Calculations on Ge1 Ni2 Pd2 Si3 in Pm with SevenNet-0 (machine-learned potential) (remark: doubtful: it relaxed to a cell whose proportions differ from the given one's by over 8%) yield a formation energy of -0.49 eV per atom. With PET-OMat-S (machine-learned potential), we obtain for K6PAs in P-6m2 a formation energy of -0.28 eV per atom. Calculations on Co1 Fe1 Pd1 in Imm2 with PET-OMat-S (machine-learned potential) yield a formation energy of 0.04 eV per atom. Calculations on TiMoAl in F-43m with DFT-PBEsol yield a formation energy of 0.58 eV per atom. Calculations on CsAuO2 in P63/mmc with WC (remark: doubtful: it includes the strain energy of another functional's geometry) yield a formation energy of -0.39 eV per atom. Calculations on Mg1 O2 Sn1 in P4/nmm with PBE+D3(BJ) yield a formation energy of -1.89 eV per atom. With revPBE, we obtain for K2CuAsCl6 in Fm-3m (remark: doubtful: it includes the strain energy of another functional's geometry) a formation energy of -1.05 eV per atom. Calculations on Ge4 S1 Se3 in P4/mmm with revTPSS yield a formation energy of -0.24 eV per atom. With DFT-PBE, we obtain for ScAlN2 in P3m1 (remark: doubtful: it includes the strain energy of another functional's geometry) a formation energy of -1.41 eV per atom. Calculations on zinc-blende SiGe in F4̄3m with WC yield a formation energy of 0.03 eV per atom. Calculations on Al1 C4 Ge1 Ta6 in P6̄m2 with PBEsol+SOC (remark: doubtful: it includes the strain energy of another functional's geometry) yield a formation energy of -0.61 eV per atom. When InSe (R3m) is measured, the formation enthalpy is -118 kJ/mol (at 298 K). With r²SCAN+D4, we obtain for InSe in F-43m a formation energy of -0.33 eV per atom.